First-principles data

HSE06 gives Sr2TiPbO6 (#38) a calculated smallest direct gap of 3.030 eV.
HSE06@PBE predicts that LuGa2AlO6 (#146) has a calculated smallest direct gap of 5.230 eV.
GW (G₀W₀@PBE) predicts that rhombohedral perovskite KNbO3 has a calculated smallest direct gap of 4.674 eV.
GW (G₀W₀@PBE) predicts that MgAlSe2I (#10) has a calculated smallest direct gap of 2.470 eV.
HSE06 predicts that BaCaHf2O6 (P4mm) has a calculated smallest direct gap of 5.356 eV.
LDA gives In2SeS (R3m) a calculated smallest direct gap of 0.388 eV.
HSE06@PBE predicts that ordered GaSe0.5S0.5 (#156) ((0001) in-plane biaxial strain of -1.5%) has a calculated smallest direct gap of 2.272 eV.
HSE06 predicts that ordered PbHf0.5Ti0.5O3 (#25) ((001) in-plane biaxial strain of -1%) has a calculated smallest direct gap of 3.659 eV.
PBE gives ordered Cd0.5Zn0.5O (#160) (at a pressure of 2 GPa) (remark: doubtful: the gap is so narrow that the bands may be crossed or inverted) a calculated smallest direct gap of 0.030 eV.
HSE06@PBE gives ordered AlSe0.75S0.25 (#156) ((0001) in-plane biaxial strain of -3%) a calculated smallest direct gap of 3.140 eV.
PBEsol predicts that SnCO4 (#9) ((001) in-plane biaxial strain of +1%) has a calculated smallest direct gap of 2.552 eV.
HSE06@PBE predicts that HfPtS4 (#10) has a calculated smallest direct gap of 1.807 eV.
r²SCAN+rVV10 gives pyrochlore Y2Zr2O7 ((001) in-plane biaxial strain of -2.4%) a calculated smallest direct gap of 3.143 eV.
PBE predicts that monoclinic HfO2 (#14) has a calculated smallest direct gap of 4.116 eV. Experiment gives it a smallest direct gap of 5.61 eV (monoclinic, powder, 300 K, diffuse reflectance).
PBE+D3(BJ) predicts that PbZnI4 (#156) ((0001) in-plane biaxial strain of +2.4%) has a calculated smallest direct gap of 1.779 eV.
GLLB-SC predicts that Cd2MgS3 (#156) ((0001) plane strained biaxially by +3.6%, remaining dimensions unchanged) has a calculated smallest direct gap of 2.917 eV.